Within PET-OMat-S (machine-learned potential), ordered Na2Se0.25S0.75 (Pm-3m, cubic) is found to have a longitudinal speed of sound in a polycrystal of 4.514 km/s, a transverse speed of sound in a polycrystal of 2.644 km/s and an elastic Debye temperature of 301.0 K. iron monosilicide (FeSi) (P2_13, cubic) (constrained to the RuSi lattice) was studied in PET-OMat-S (machine-learned potential), where its longitudinal speed of sound in a polycrystal equals 5.271 km/s, its transverse speed of sound in a polycrystal equals 3.594 km/s and its elastic Debye temperature equals 492.7 K. Measurements on unstrained FeSi (P213) find a Debye temperature of 515 K (calorimetric). wurtzite GaAs (P63mc) was studied in GGA-PBE, where its longitudinal speed of sound in a polycrystal equals 4.717 km/s, its transverse speed of sound in a polycrystal equals 2.801 km/s and its elastic Debye temperature equals 321.4 K. Measurements on GaAs (F-43m) find a longitudinal speed of sound of 5.24 km/s and a transverse speed of sound of 3.35 km/s (single crystal, 300 K, piezoelectrically active shear mode). Measurements on GaAs (cubic, F-43m) find a Debye temperature of 344 K. C1 O4 Si1 (F-43m, cubic) was studied in SevenNet-l3i5 (machine-learned potential), where its longitudinal speed of sound in a polycrystal equals 11.76 km/s, its transverse speed of sound in a polycrystal equals 5.800 km/s and its elastic Debye temperature equals 814.3 K. SiGe (P63/mmc) was studied in GFN1-xTB (tight binding), where its longitudinal speed of sound in a polycrystal equals 5.805 km/s, its transverse speed of sound in a polycrystal equals 2.796 km/s and its elastic Debye temperature equals 353.3 K. Within PET-OMat-S (machine-learned potential), Ir3 Pd1 (Pm-3m, cubic) is found to have a longitudinal speed of sound in a polycrystal of 4.848 km/s, a transverse speed of sound in a polycrystal of 2.552 km/s and an elastic Debye temperature of 347.0 K. diamond-cubic germanium (at 1.5 gigapascals) was studied in PET-OMAD-S (machine-learned potential), where its longitudinal speed of sound in a polycrystal equals 4.764 km/s, its transverse speed of sound in a polycrystal equals 2.686 km/s and its elastic Debye temperature equals 316.0 K. In the lab, Ge (Fd-3m) at ambient pressure shows a longitudinal speed of sound of 5400 m/s, or 5.4 km/s, a transverse speed of sound of 3.1 km/s (293 K) and a Debye temperature of 374 K. Co3 Fe1 (Pm-3m, cubic) was studied in EAM (force field), where its longitudinal speed of sound in a polycrystal equals 5.158 km/s, its transverse speed of sound in a polycrystal equals 2.425 km/s and its elastic Debye temperature equals 362.5 K. Heusler ZrCu2Al (Fm-3m, cubic) was studied in MACE-MPA-0 (machine-learned potential), where its longitudinal speed of sound in a polycrystal equals 5.640 km/s, its transverse speed of sound in a polycrystal equals 2.964 km/s and its elastic Debye temperature equals 398.2 K. Within MACE-MPA-0 (machine-learned potential), TaNiSi (F-43m) is found to have a longitudinal speed of sound in a polycrystal of 5.869 km/s, a transverse speed of sound in a polycrystal of 2.869 km/s and an elastic Debye temperature of 389.9 K. InGa2AlSb4 (Pm) was studied in LDA, where its longitudinal speed of sound in a polycrystal equals 4.159 km/s, its transverse speed of sound in a polycrystal equals 2.363 km/s and its elastic Debye temperature equals 253.6 K. cubic SrHfO3 (Pm-3m) was studied in PET-MAD-S 1.6 (machine-learned potential), where its longitudinal speed of sound in a polycrystal equals 6.421 km/s, its transverse speed of sound in a polycrystal equals 3.767 km/s and its elastic Debye temperature equals 516.6 K. In the lab, SrHfO3 (orthorhombic perovskite, Pnma) shows a longitudinal speed of sound of 6118 m/s (ceramic, 298 K, 91% dense, ultrasonic pulse-echo), a transverse speed of sound of 3531 m/s (ceramic, 298 K, 91% dense, ultrasonic pulse-echo) and a Debye temperature of 490 K (ceramic, from elastic constants, 91% dense, ultrasonic pulse-echo). rock salt indium mononitride (Fm-3m, cubic) was studied in optB88-vdW, where its longitudinal speed of sound in a polycrystal equals 5.920 km/s, its transverse speed of sound in a polycrystal equals 3.441 km/s and its elastic Debye temperature equals 480.4 K. Experimentally, InN (P63mc) has a Debye temperature of 660 K (calorimetric, fit over narrow temperature range, heat capacity Debye fit). As4 Ge3 (P-43m, cubic) was studied in LDA, where its longitudinal speed of sound in a polycrystal equals 4.306 km/s, its transverse speed of sound in a polycrystal equals 2.445 km/s and its elastic Debye temperature equals 288.1 K. Within MACE-MPA-0 (machine-learned potential), Ge1 O3 Zr1 (Pm-3m, cubic) is found to have a longitudinal speed of sound in a polycrystal of 6.526 km/s, a transverse speed of sound in a polycrystal of 2.845 km/s and an elastic Debye temperature of 393.6 K. Within MACE-MPA-0 (machine-learned potential), cubic YSn3 is found to have a longitudinal speed of sound in a polycrystal of 3.473 km/s, a transverse speed of sound in a polycrystal of 1.606 km/s and an elastic Debye temperature of 181.0 K. In the lab, it shows a Debye temperature of 210 K (calorimetric).